[r2SCAN] Ta4La3N3 [P4/nmm]: total magnetic moment per atom = 0.00 Bohr magnetons per atom
[r2SCAN+rVV10] BaSb [P6_3/mmc]: atomic volume = 42.6 Å^3/atom
[r2SCAN+rVV10] CsBr2F [Cmcm]: formation energy per atom = -1.48 eV atom⁻¹
[r2SCAN] La3Pt3As2P [P-3m1]: atomic volume = 22.1 Å^3/atom
[HSE06] hafnium oxydifluoride (HfOF2) [I4_122]: theoretical lowest direct bandgap = 7.26 eV
[r2SCAN] TcLaNaH7 [P-42_1m]: ρ = 3.94 g/cm^3, ΔE vs. competing phases = -31 meV per atom, E_coh = 3.19 eV atom⁻¹
[r2SCAN+U] iron(II) phosphite (FeHPO3) [P-1]: formation energy per atom = -1.76 eV atom⁻¹
[r2SCAN0] YLuCl6 [R-3]: formation energy per atom = -2.64 eV atom⁻¹
[r2SCAN] Cd3Au4Tb [Im-3m]: ρ = 13.21 g/cm^3, ΔE vs. competing phases = 128 meV per atom, DOS at the Fermi level = 0.37 per eV per atom
[r2SCAN] orthorhombic zinc monoarsenide: total magnetic moment per atom = 0.00 Bohr magnetons per atom
[r2SCAN] barium aluminate (BaAl2O4) [R3]: total magnetic moment per atom = 0.00 Bohr magnetons per atom
[r2SCAN+rVV10] Bi2Ba3Li4As2 [Immm]: atomic volume = 26.8 Å^3/atom
[r2SCAN] LiFe6PtN2 [Immm]: ρ = 8.44 g/cm^3, ΔE vs. competing phases = 52 meV per atom, E_coh = 4.67 eV atom⁻¹, DOS at the Fermi level = 0.28 per eV per atom
[PBE] Cs2KCl [R-3m]: ρ = 2.05 g/cm^3, ΔE vs. competing phases = 45 meV per atom, E_coh = 1.89 eV atom⁻¹, DOS at the Fermi level = 0.52 per eV per atom
[r2SCAN] NiCs2GeBr6 [R3m]: total magnetic moment per atom = 0.00 Bohr magnetons per atom
[G₀W₀@r2SCAN] sodium lanthanum sulfide (NaLaS2) [R3m]: theoretical Eg,dir − Eg (G0W0, no excitonic effects) = 0.32 eV
[r2SCAN] EuLu3Al4 [I4/mmm]: ρ = 7.26 g/cm^3, ΔE vs. competing phases = 56 meV per atom, E_coh = 4.06 eV atom⁻¹, DOS at the Fermi level = 0.45 per eV per atom
[r2SCAN+U+rVV10] Mn2FeCl6 [P2/m]: formation energy per atom = -1.48 eV atom⁻¹
[r2SCAN+rVV10] potassium tritelluride (K2Te3) [Pnma]: total magnetic moment per atom = 0.00 Bohr magnetons per atom
[PBE] lead tetrachloride (PbCl4) [P2_1/m]: ρ = 3.35 g/cm^3, ΔE vs. competing phases = -6 meV per atom, E_coh = 2.46 eV atom⁻¹
[r2SCAN] mercury(II) orthoborate (Hg3(BO3)2) [R-3c]: ρ = 7.77 g/cm^3, ΔE vs. competing phases = -21 meV per atom, E_coh = 4.22 eV atom⁻¹
[r2SCAN] D019 Fe3Sn [P63/mmc]: atomic volume = 14.2 Å^3/atom [experiment: volume = 13.98 Å³/atom (diffraction)]
[r2SCAN] YFe4B [P6/mmm]: total magnetic moment per atom = 1.40 Bohr magnetons per atom
[r2SCAN] Cr5O8 [C2/m]: total magnetic moment per atom = 0.62 Bohr magnetons per atom
[r2SCAN] NbS2Cl2 [C2/m]: ρ = 3.29 g/cm^3, ΔE vs. competing phases = -42 meV per atom, E_coh = 4.20 eV atom⁻¹ [experiment: density = 3.45 g/cm³ (monoclinic, X-ray density)]
[HSEsol] LiRb2As7 [R3]: theoretical bandgap = 2.19 eV
[r2SCAN+rVV10] Bi2Mn2Ra [I4/mmm]: ρ = 8.23 g/cm^3, ΔE vs. competing phases = -37 meV per atom, E_coh = 3.25 eV atom⁻¹
[r2SCAN] 3R-calcium disilicide [R-3m]: total magnetic moment per atom = 0.00 Bohr magnetons per atom
[r2SCAN] Lu3PdZn2In3 [P-62m]: formation energy per atom = -0.61 eV atom⁻¹
[r2SCAN] TiNi3Au2 [R3m]: ρ = 12.49 g/cm^3, ΔE vs. competing phases = 135 meV per atom, E_coh = 4.42 eV atom⁻¹, DOS at the Fermi level = 0.55 per eV per atom
[r2SCAN] MoP3S2 [P-3m1]: optical permittivity ε_opt = 10.94
[r2SCAN] Li3Ni6BeB2 [R-3m]: total magnetic moment per atom = 0.00 Bohr magnetons per atom